Simulation summary

Task: estimate the HSE06 result for orthorhombic CsSnCl3 [Cmcm, orthorhombic].
Answer: calculated band gap 2.99 eV
Measurements on CsSnCl3 (Pm-3m) find an optical gap of 2.83 eV (at room temperature, by diffuse reflectance, on a powder).

Q: What does r2SCAN, harmonic give for orthorhombic ThB2C [Pmma, orthorhombic]?
A: The lowest optical phonon at Γ (negative if imaginary) by r2SCAN is 104 cm⁻¹, the highest phonon at Γ without the LO shift by r2SCAN is 1285 cm⁻¹, the lowest phonon among the waves that double the cell (negative if imaginary) by r2SCAN is 84 cm⁻¹, the most imaginary phonon (negative, or 0 if there is none) by r2SCAN is 0 cm⁻¹, the top of the phonon spectrum by r2SCAN is 1285 cm⁻¹ and the mean phonon frequency by r2SCAN is 471 cm⁻¹.

Task: estimate the r2SCAN+U result for goethite (FeO(OH)) [Pnma].
Answer: formation energy -1.49 eV/atom
Measurements on it find a formation enthalpy of -1.453 eV/atom (powder, 298.15 K, acid-solution calorimetry).

Task: estimate the r2SCAN result for ZnAlSbTe [R3m].
Answer: density 4.88 g/cm³ and cohesive energy 2.88 eV/atom

Task: estimate the r2SCAN result for LaSi2 [P6/mmm].
Answer: phonon-limited resistivity at 300 K 31.6 μΩ cm
In experiments on LaSi2 (tetragonal, I41/amd), the resistivity is 236 μΩ cm.

Q: What does HSE06 give for triclinic K5V3F20 [P-1, triclinic]?
A: The calculated least direct gap is 3.69 eV.

Q: What does HSE06 give for cubic Sr2LuSbO6 [Fm-3m, cubic]?
A: The calculated band gap is 5.43 eV.

Q: What does r2SCAN+rVV10 give for hexagonal Y2HS2 [P6_3/mmc, hexagonal]?
A: The share of sunlight that a flat surface absorbs is 64 %, the plasmonic quality −ε1/ε2 at 633 nm is 0.00 and the reflectance at 633 nm is 28 %.

Task: estimate the r2SCAN result for tetragonal PbYO2Cl [I4mm, tetragonal] (remark: without LO-TO splitting).
Answer: highest zone-center phonon frequency 494 cm-1

Task: estimate the r2SCAN+rVV10 result for rhombohedral LuHCl2 [R3m, rhombohedral].
Answer: density 5.58 g/cm³, energy above competing phases -51 meV/atom and cohesive energy 4.42 eV/atom

Q: What does r2SCAN give for theta-Al2O3?
A: The static dielectric constant is 8.3.
Experimentally, Al2O3 (hexagonal, R-3c) has a static permittivity of 9.4.

Q: What does r2SCAN, from the Fermi surface give for monoclinic ZrTe2Se [P2_1/m, monoclinic]?
A: The mean plasma frequency is 2.15 eV.

Task: estimate the at 0 K, the Pockels tensor result for triclinic NaVWO6 [P-1, triclinic].
Answer: largest clamped Pockels coefficient r 0.00 pm/V, largest clamped n³r over the permittivity along the field 0.00 pm/V and clamped n³r in the best direction 0.0 pm/V

Task: estimate the a learned potential, on a structure that the potential relaxed and DFT didn't result for cubic AuAlGe [F-43m, cubic].
Answer: volume by a learned potential, on a structure that it relaxed and DFT didn't 18.50 Å³ per atom, formation energy by a learned potential, on a structure that it relaxed and DFT didn't -0.121 eV per atom and energy above rivals by a learned potential, on a structure that it relaxed and DFT didn't 138 meV per atom

Q: What does r2SCAN give for AgPb2InS4 [C2/m]?
A: The electronic permittivity is 10.68, the lowest optical vibration at Γ is 22 cm⁻¹, the highest vibration at Γ, with the longitudinal shift is 271 cm⁻¹, the mean Born charge of In is 4.30 e and the largest principal refractive index is 3.34.

Task: estimate the r2SCAN result for tetragonal KCuSn4Te5 [I-4, tetragonal].
Answer: mean electron effective mass 0.27 m_e

Q: What does r2SCAN give for tetragonal BaO [P4/nmm, tetragonal]?
A: The static dielectric constant is 17.6.
In experiments on BaO (rocksalt, Fm-3m), the static permittivity is 34.

Task: estimate the r2SCAN+rVV10 result for triclinic BiSb3O6 [P-1, triclinic].
Answer: volume 16.5 Å³/atom

Task: estimate the r2SCAN result for monoclinic Cs4ThO4 [C2/m, monoclinic].
Answer: volume 34.2 Å³/atom

Q: What does HSE06 give for hexagonal NaCaBO3 [P6_3/m, hexagonal]?
A: The calculated least direct gap is 5.05 eV.

Q: What does r2SCAN give for tetragonal KNa2PO4 [I-42m, tetragonal]?
A: The static dielectric constant is 6.2.

Q: What does r2SCAN+rVV10 give for rhombohedral Nb9Pd [R-3m, rhombohedral]?
A: The formation energy is -0.04 eV/atom.

Task: estimate the r2SCAN result for orthorhombic KNbS3 [Cmc2_1, orthorhombic].
Answer: calculated band gap 0.96 eV

Task: estimate the r2SCAN+rVV10 result for SnPo [Fm-3m].
Answer: formation energy -0.14 eV/atom